Computed values

YAlO3 in R32, No. 155; DFT-PBEsol; lattice parameter a: 5.335 angstrom; cell parameter along the c axis: 13.77 angstrom; volumetric mass density: 4.811 g/cm3; average nearest-neighbour interatomic distance: 2.007 angstrom; shortest Al–X distance (X in the first shell): 1.967 angstrom; maximum first-shell Al–neighbour separation r_max: 1.990 angstrom [lab value: YAlO3 (orthorhombic, Pnma): density = 5.35 g/cm³ (single crystal, undoped)]
PdFeCo in I4mm; DFT-PBE (remark: doubtful); lattice parameter a: 2.898 angstrom; cell parameter along the c axis: 9.284 angstrom; average Pd-site bond length (12 nearest neighbors): 2.742 angstrom
Hf2SSe3 in P3m1, No. 156, biaxial ε_∥ = +2%, (0001) plane; PBE+D3(BJ); lattice parameter a: 3.760 angstrom; cell parameter along the c axis: 11.90 angstrom; volumetric mass density: 7.133 g/cm3; average nearest-neighbour interatomic distance: 2.638 angstrom; shortest S–X distance (X in the first shell): 2.556 angstrom; maximum first-shell S–neighbour separation r_max: 2.556 angstrom
WMn4Co10Ge5 in R-3m, No. 166; DFT-PBE; lattice parameter a: 4.087 angstrom; cell parameter along the c axis: 50.08 angstrom
MgZnSe2 in R3m; DFT-PBEsol; lattice parameter a: 4.084 angstrom; cell parameter along the c axis: 20.13 angstrom; volumetric mass density: 4.242 g/cm3; average nearest-neighbour interatomic distance: 2.473 angstrom
siderite (FeCO3) in R-3c, +1.6% biaxial strain in the (0001) plane; DFT-PBEsol; lattice parameter a: 4.750 angstrom; cell parameter along the c axis: 14.60 angstrom; volumetric mass density: 4.046 g/cm3; average nearest-neighbour interatomic distance: 1.462 angstrom; shortest Fe–X distance (X in the first shell): 2.127 angstrom; maximum first-shell Fe–neighbour separation r_max: 2.127 angstrom [lab value: unstrained FeCO3 (siderite, R-3c): a = 4.688, c = 15.375 Å, density = 3.8 g/cm³ (natural mineral, specific gravity)]
ZrCo2P12 in C2/c, No. 15; DFT-PBE; lattice parameter a: 16.77 angstrom; lattice constant b: 5.761 angstrom; cell parameter along the c axis: 10.88 angstrom; conventional-cell β: 117.9 °
gamma-Li3AsO4 in Pnma, +0.75% biaxial strain in the (001) plane; DFT-PBE; lattice parameter a: 10.97 angstrom; lattice constant b: 6.390 angstrom; cell parameter along the c axis: 5.117 angstrom; volumetric mass density: 2.957 g/cm3; average nearest-neighbour interatomic distance: 1.817 angstrom; shortest As–X distance (X in the first shell): 1.721 angstrom [lab value: Li3AsO4 (Pnma): a = 10.76 Å (X-ray powder diffraction, on the paper's own axes); unstrained Li3AsO4 (orthorhombic, Pnma): density = 3.07 g/cm³]
YSc2InN4 in P4mm, No. 99; DFT-PBE; lattice parameter a: 3.303 angstrom; cell parameter along the c axis: 9.395 angstrom; volumetric mass density: 5.663 g/cm3; average nearest-neighbour interatomic distance: 2.247 angstrom
RuNi in R-3m, No. 166, biaxial ε_∥ = -1%, (0001) plane; DFT-PBE; lattice parameter a: 2.594 angstrom; cell parameter along the c axis: 12.69 angstrom; volumetric mass density: 10.77 g/cm3; average nearest-neighbour interatomic distance: 2.592 angstrom; shortest Ru–X distance (X in the first shell): 2.592 angstrom; maximum first-shell Ru–neighbour separation r_max: 2.594 angstrom
PdNi3GeSi3 in Pm, No. 6, pressurized to 16 GPa; DFT-PBE; lattice parameter a: 5.221 angstrom; lattice constant b: 3.324 angstrom; cell parameter along the c axis: 5.647 angstrom; volumetric mass density: 7.445 g/cm3; average nearest-neighbour interatomic distance: 2.288 angstrom; shortest Pd–X distance (X in the first shell): 2.332 angstrom
Cd2SeTe in R-3m, No. 166, +1.2% [0001] uniaxial strain; DFT-PBEsol; lattice parameter a: 4.076 angstrom; cell parameter along the c axis: 20.68 angstrom; volumetric mass density: 7.222 g/cm3; average nearest-neighbour interatomic distance: 2.882 angstrom; shortest Cd–X distance (X in the first shell): 2.846 angstrom; maximum first-shell Cd–neighbour separation r_max: 2.991 angstrom